{"compound": "MnSb2O4", "space_group": "P42/mbc", "method": "HSE06 hybrid DFT", "maximum absolute local magnetic moment on Mn (atomic-sphere integration) [μ_B]": 4.22, "experiment": "ordered moment = 4.52 μB (for Mn, neutron powder diffraction)"}
{"compound": "Cs2TlSc3F12 (cesium thallium scandium fluoride)", "space_group": "R-3m", "method": "r2SCAN meta-GGA", "zz component of the Cs electric-field-gradient tensor in its principal axis system [×10²¹ V/m²]": -3.76, "quadrupole asymmetry parameter for cesium": 0.00, "magnitude of CQ(Cs) [MHz]": 0.312, "Cs NQR frequency ν_NQR (highest line) [MHz]": 0.067, "zz component of the Tl electric-field-gradient tensor in its principal axis system [×10²¹ V/m²]": 7.45, "quadrupole asymmetry parameter for thallium": 0.00}
{"compound": "Pa(SO4)2Cl", "space_group": "P-3m1", "method": "r2SCAN meta-GGA", "mean Bader atomic volume of protactinium [Å^3]": 15.7, "mean Bader atomic volume of sulfur [Å^3]": 3.5, "mean Bader atomic volume of chlorine [Å^3]": 25.6, "mean Bader atomic volume of oxygen [Å^3]": 15.7}
{"compound": "Mg2RuSi (magnesium ruthenium silicide)", "space_group": "P63/mmc", "method": "r2SCAN meta-GGA", "magnitude of CQ(Ru) [MHz]": 70.3, "Ru NQR frequency ν_NQR (highest line) [MHz]": 21.1, "zz component of the Si electric-field-gradient tensor in its principal axis system [×10²¹ V/m²]": 6.87, "quadrupole asymmetry parameter for silicon": 0.00}
{"compound": "Ra2PoO4", "space_group": "I4/mmm", "method": "HSE06 hybrid DFT", "theoretical Eg^dir [eV]": 0.94, "theoretical band gap with SOC [eV]": 0.19, "theoretical minimum vertical band gap in the presence of SOC [eV]": 0.19}
{"compound": "CePt2GeSi", "space_group": "P4/nmm", "method": "r2SCAN meta-GGA", "PDOS(EF) of cerium 5d orbitals per eV per atom of Ce": 0.58, "PDOS(EF) of cerium 4f orbitals per eV per atom of Ce": 0.86, "PDOS(EF) of platinum 5d orbitals per eV per atom of Pt": 0.32, "PDOS(EF) of germanium 4s orbitals per eV per atom of Ge": 0.088, "PDOS(EF) of germanium 4p orbitals per eV per atom of Ge": 0.24, "PDOS(EF) of silicon 3p orbitals per eV per atom of Si": 0.43}
{"compound": "CsCuTe (cesium copper telluride)", "space_group": "C2/m", "method": "r2SCAN+rVV10", "density-of-states mass of conduction electrons [m₀]": 0.59, "NC (300 K) [cm⁻³]": 1.1e+19, "energy distance from the lowest conduction band to the next [eV]": 0.01, "hole effective mass [m₀]": 0.49, "DOS effective mass m*_DOS (holes) [m₀]": 2.2, "valence band effective density of states Nv at room temperature [cm⁻³]": 7.9e+19}
{"compound": "Y6Se5 (yttrium selenide)", "space_group": "C2/m", "method": "r2SCAN+rVV10", "absorptive part of the interband relative permittivity at 0.5 eV": 64, "absorptive part of the interband relative permittivity at 0.75 eV": 49, "absorptive part of the interband relative permittivity at 1 eV": 41, "absorptive part of the interband relative permittivity at 1.25 eV": 25, "absorptive part of the interband relative permittivity at 1.5 eV": 17, "absorptive part of the interband relative permittivity at 2 eV": 7.1}
{"compound": "SrIrSb2 (strontium iridium antimonide)", "space_group": "Immm", "system": "Ir-193 Moessbauer spectrometry", "method": "r2SCAN+rVV10", "Ir Mössbauer isomer shift with respect to iridium metal [mm/s]": -0.63}
{"compound": "ordered SrZr0.75Ti0.25O3", "space_group": "P-1", "method": "r2SCAN meta-GGA", "bulk modulus B0 [GPa]": 165}
{"compound": "Ca3Y2UAs6 (calcium yttrium uranium arsenide)", "space_group": "C2/m", "method": "r2SCAN+rVV10", "me*[010] [m₀]": 13, "electron effective mass at 3° from the a axis [m₀]": 16, "me* (3° from c*) [m₀]": 21}
{"compound": "Ba-Rh-Pd-Pt compound Ba8RhPdPt2", "space_group": "Cmmm", "method": "r2SCAN meta-GGA", "bulk modulus B0 [GPa]": 24}